{"compound": "cubic Hf2NiAg", "space_group": "Fm-3m", "method": "LDA", "volume [Å³ per atom]": 16.7}
{"compound": "W3Ta", "space_group": "Ama2", "method": "EAM (force field)", "volume [Å³ per atom]": 17.1}
{"compound": "cubic ordered HgTe0.25S0.75", "space_group": "P-43m", "method": "r2SCAN", "volume [Å³ per atom]": 28.4}
{"compound": "rhombohedral NbTiCN", "space_group": "R3m", "method": "PET-OMat-S (machine-learned potential)", "volume [Å³ per atom]": 10.6}
{"compound": "monoclinic Cu2HgSiSe2Te2", "space_group": "C2", "method": "PBEsol", "volume [Å³ per atom]": 24.6}
{"compound": "orthorhombic Pd3In", "space_group": "Pmmn", "method": "PET-MAD-S 1.6 (machine-learned potential)", "volume [Å³ per atom]": 16.0}
{"compound": "trigonal SnMoS3Te", "space_group": "P3m1", "method": "HSE06+D3(BJ)", "volume [Å³ per atom]": 20.9}
{"compound": "tetragonal MoFe3Si2", "space_group": "P4/mmm", "system": "+0.8% uniaxial strain parallel to [001]", "method": "HSE06", "volume [Å³ per atom]": 10.8}
{"compound": "tetragonal SrNi2As2", "space_group": "I4/mmm", "method": "SevenNet-0 (machine-learned potential)", "volume [Å³ per atom]": 18.0}
{"compound": "monoclinic CsInSe", "space_group": "C2/m", "method": "AM05", "volume [Å³ per atom]": 41.4}
{"compound": "Be3RuTi4", "space_group": "Im-3m", "method": "PET-OMAD-S (machine-learned potential)", "volume [Å³ per atom]": 13.0}
{"compound": "trigonal HgB2Si8N8", "space_group": "P-3m1", "method": "LDA", "volume [Å³ per atom]": 18.1}
{"compound": "CoPt2Cu", "space_group": "P4/mmm", "method": "SevenNet-0 (machine-learned potential)", "volume [Å³ per atom]": 13.8}
{"compound": "hexagonal Hf3N", "space_group": "P6322", "method": "HSE06", "volume [Å³ per atom]": 17.5}
{"compound": "trigonal InGa5As6", "space_group": "P31m", "method": "r2SCAN", "volume [Å³ per atom]": 23.6}
{"compound": "orthorhombic WMoRuNi", "space_group": "Pmm2", "method": "MACE-MPA-0 (machine-learned potential)", "volume [Å³ per atom]": 14.1}
{"compound": "C2F6O3", "space_group": "P-1", "system": "at 4.5 GPa", "method": "PET-OMat-S+D3(BJ) (machine-learned potential)", "volume [Å³ per atom]": 10.3, "lab value": "C2F6O3 (P-1) at ambient pressure: volume 12.73 Å³/atom (diffraction)"}
{"compound": "Ga2AsSb", "space_group": "P3m1", "system": "at 2 GPa", "method": "r2SCAN+rVV10", "volume [Å³ per atom]": 24.7}
{"compound": "orthorhombic ordered Ge0.5Si0.5O2", "space_group": "Cmmm", "system": "at p = 6 GPa", "method": "r2SCAN", "volume [Å³ per atom]": 8.4}
{"compound": "tetragonal AuAlTe2", "space_group": "I-42d", "method": "HSE06", "volume [Å³ per atom]": 29.9}
{"compound": "tetragonal LaTaO4", "space_group": "I41/a", "system": "+1.2% biaxial strain parallel to (001)", "method": "r2SCAN", "volume [Å³ per atom]": 14.3, "lab value": "unstrained LaTaO4 (Cmc21): volume 13.61 Å³/atom (diffraction)"}
{"compound": "cubic Ti6In2CN", "space_group": "Fm-3m", "method": "LDA", "volume [Å³ per atom]": 14.2}
{"compound": "rhombohedral KYIn2Cl6", "space_group": "R3", "method": "HSE06", "volume [Å³ per atom]": 34.3}
{"compound": "ScZrSnC", "space_group": "P-3m1", "method": "LDA", "volume [Å³ per atom]": 17.3}
{"compound": "tetragonal Ni2Co3", "space_group": "I4/mmm", "method": "PET-OMat-S (machine-learned potential)", "volume [Å³ per atom]": 11.0}
{"compound": "triclinic LiSe", "space_group": "P-1", "method": "r2SCAN", "volume [Å³ per atom]": 21.0}
{"compound": "cubic Ni3Ag", "space_group": "Pm-3m", "method": "TPSS", "volume [Å³ per atom]": 12.1}
{"compound": "γ-TaNO", "system": "-2.4% biaxial strain parallel to (001)", "method": "PBEsol", "volume [Å³ per atom]": 13.0, "lab value": "unstrained TaNO (C2/m): volume 13.51 Å³/atom (diffraction)"}
{"compound": "monoclinic ZnCdSn2P2As2", "space_group": "C2", "method": "HSE06", "volume [Å³ per atom]": 25.5}
{"compound": "rhombohedral GaN", "space_group": "R3m", "method": "PET-MAD-S 1.6 (machine-learned potential)", "volume [Å³ per atom]": 11.4, "lab value": "GaN (P63mc): volume 11.52 Å³/atom (diffraction)"}
{"compound": "hexagonal CsLiSe", "space_group": "P-6m2", "method": "r2SCAN", "volume [Å³ per atom]": 31.0}
{"compound": "LiTiRhPb", "space_group": "F-43m", "system": "-0.5% uniaxial strain along [001]", "method": "PET-OMat-S (machine-learned potential)", "volume [Å³ per atom]": 16.4}